Computed values

LiYPCl (R3m) (+2.25% biaxial strain in the (0001) plane) was studied in r2SCAN+rVV10, where its volume equals 22.7 Å³/atom. Within PBE+D3(BJ), tetragonal CsPbBr₃ (I4/mcm) (remark: doubtful: it includes the strain energy of another functional's geometry) is found to have an energy relative to the Pnma structure of 14.98 meV/atom. trigonal BaSrCd₄As₄ (P-3m1) (at a pressure of 1 GPa) was studied in r2SCAN, where its volume equals 26.4 Å³/atom. monoclinic HfZrSi₂O₈ (C2/m) was studied in PBEsol, where its calculated smallest direct gap equals 2.614 eV. Within PBEsol, monoclinic Ta₄NbCr₃C₄ (Pm) (under +1.8% shear between [001] and [010]) is found to have a density of states within about 0.4 eV of the Fermi level of 0.547 states/eV per atom, an energy relative to the unstrained cell of 2.098 meV/atom and a shear stress of 3.068 GPa. Within PBE, rhombohedral Zn₂TiGeO₆ (R3) is found to have a calculated smallest direct gap of 2.820 eV. rutile WO2 (P42/mnm) was studied in LDA, where its volume equals 10.8 Å³/atom. When WO2 (P21/c) is measured, the volume is 11.09 Å³/atom (diffraction). Zr4GeSi7 (C2) was studied in PET-OMat-S (machine-learned potential), where its energy of formation equals -0.55 eV/atom. HgMnS2 (P3m1) (on the lattice of HgZnS2) was studied in HSE03, where its largest spin moment on one atom equals 4.481 μB. monoclinic AuCrO₂ (C2/m) was studied in PBEsol, where its net moment equals 0.00 μB/atom. Within PBEsol, hexagonal perovskite RbNiCl₃ (uniaxially strained by +2% along [0001]) is found to have a net moment of 0.40 μB/atom. monoclinic Mn₂P₂O₇ (C2/m) (initialized in the C2/m phase) was studied in PBEsol (remark: doubtful: it includes the strain energy of another functional's geometry), where its energy of formation equals -2.03 eV/atom.